Calculated properties

Formula & Symmetry & System & Theory & Remark & Result & experiment \\
\hline
KLiAl2Si2 & P4mm & - & SevenNet-0 (machine-learned potential) & - & ΔH_f -0.14 eV/atom & - \\
SrPtSi3 & I4mm & - & DFT-PBEsol & - & resistivity–mean free path product in the basal plane 15.27 10⁻¹⁶ Ω m²; ρλ figure of merit for c-axis transport 20.02 10⁻¹⁶ Ω m²; Poisson's ratio (Voigt–Reuss–Hill average) 0.280; polycrystalline P-wave velocity 5.227 km/s; aggregate shear-wave velocity V_S 2.891 km/s; Debye temperature (elastic) 364.8 K & Debye temperature = 343 K (polycrystal, calorimetric, low-temperature heat capacity) \\
Ba2Au4ZnGaIn2 & C222 & - & DFT (r2SCAN) & doubtful: the k-mesh, or the interpolation on it, may be too coarse & unit-cell parameter a 6.448 Å; c lattice constant 6.518 Å & - \\
TaVGe & Imma & - & hybrid DFT (HSE06) & - & ΔH_f -0.37 eV/atom & - \\
MgZn5O6 & P31m & - & PET-OMAD-S (machine-learned potential) & - & G_H 39.84 GPa; isotropic Young's modulus in the Voigt–Reuss–Hill (VRH) scheme 109.0 GPa; highest Γ-point phonon frequency of the simulation cell 532.1 cm-1; mixing enthalpy with respect to P63mc ZnO and P63mc MgO -3.597 meV/atom; Poisson's ratio (Voigt–Reuss–Hill average) 0.368; polycrystalline P-wave velocity 6.043 km/s & - \\
MgHgTe2 & P3m1 & - & SG4 & - & single-crystal elastic constant C13 26.50 GPa; single-crystal elastic constant C33 60.72 GPa; single-crystal elastic constant C44 9.55 GPa; Poisson's ratio (Voigt–Reuss–Hill average) 0.364; polycrystalline P-wave velocity 3.029 km/s; aggregate shear-wave velocity V_S 1.401 km/s & - \\
Ru5Ni & P-6m2 & at 5 GPa & DFT-PBEsol & - & lowest optical-branch frequency at the BZ center (negative for an imaginary mode) 85.48 cm-1 & - \\
SrMg4 & I4/m & - & SevenNet-l3i5 (machine-learned potential) & - & G_H 10.40 GPa; isotropic Young's modulus in the Voigt–Reuss–Hill (VRH) scheme 27.46 GPa; single-crystal elastic constant C11 44.71 GPa; single-crystal elastic constant C12 18.40 GPa; single-crystal elastic constant C13 16.81 GPa; single-crystal elastic constant C33 37.01 GPa & - \\
VNb2 & I4/mmm & - & hybrid DFT (HSE06) & - & single-crystal elastic constant C44 -11.46 GPa & - \\
In2O3 & Pbcn & -3% biaxial strain in the (010) plane & PBE0-1/3 & without LO-TO splitting & highest phonon wavenumber at q = 0 (without LO–TO splitting) 677 cm-1 & unstrained In2O3 (cubic bixbyite, Ia-3): highest zone-centre phonon = 628 cm⁻¹ (powder, 300 K, Raman scattering) \\
Ir4Se3SF4 & R3m & - & HSE06+D3 & - & ρ 9.038 g/cm^3; ⟨d_NN⟩ 2.286 Å; unit-cell parameter a 6.847 Å; c lattice constant 15.12 Å; avg. distance from S to its 3 NNs 2.242 Å; avg. distance from Se to its 3 NNs 2.357 Å & - \\
alpha-RbN3 & I4/mcm & - & HSE06+BSE & - & E_b^exc of the direct-exciton ground state 3.468 eV; excitation energy of the lowest-lying bright excitonic state 4.697 eV & - \\
ZrSSe & P63mc & - & PBE0 & doubtful: it includes the strain energy of another functional's geometry & total energy with respect to the P3m1 structure 1.22 meV/atom & - \\
Ga3AlN2P2 & Cm & - & hybrid DFT (HSE06) & - & ΔH_f -0.43 eV/atom & - \\
Mg5S4Se & C2/m & - & DFT-PBEsol & - & ΔH_f -1.44 eV/atom & - \\
MoTa2W3 & Amm2 & - & DFT-PBEsol & - & lowest optical-branch frequency at the BZ center (negative for an imaginary mode) 119.8 cm-1; electron-phonon coupling constant λ 0.196; conduction-electron mean free path at room temperature 22.45 nm & - \\
W8NbMo & P-1 & - & DFT (r2SCAN) & without LO-TO splitting & highest phonon wavenumber at q = 0 (without LO–TO splitting) 276 cm-1 & - \\
Co2CuAl & I4/mmm & - & hybrid DFT (HSE06) & doubtful: the cell isn't fully relaxed & single-crystal elastic constant C44 91.59 GPa; largest local spin magnetic moment μ_spin 2.094 μ_B & - \\
TaAl5 & P4/mmm & - & DFT (r2SCAN) & - & ρ 5.412 g/cm^3; ⟨d_NN⟩ 2.819 Å; unit-cell parameter a 2.823 Å; c lattice constant 12.16 Å; average of the 12 shortest interatomic distances from the Al site 2.834 Å & - \\
TiWCu & P4/nmm & - & EAM (force field) & - & single-crystal elastic constant C44 90.95 GPa; Poisson's ratio (Voigt–Reuss–Hill average) 0.288; polycrystalline P-wave velocity 4.769 km/s; aggregate shear-wave velocity V_S 2.602 km/s; Debye temperature (elastic) 347.7 K & - \\
MgCdZnO3 & P-3m1 & -3% uniaxial strain along [0001], other dimensions held & r2SCAN-L & - & calculated energy gap 1.48 eV & - \\
Heusler HfCu2Al & - & - & DFT (r2SCAN) & - & ΔH_f -0.36 eV/atom & - \\
HfV3P2 & I4mm & - & hybrid DFT (HSE06) & - & bulk modulus B_0 203 GPa & - \\
Ba2Sb & I4/mmm & -0.5% uniaxial strain along [110] & rMGGAC & doubtful & density of states within about 0.2 eV of the Fermi energy 0.398 states/eV per atom & - \\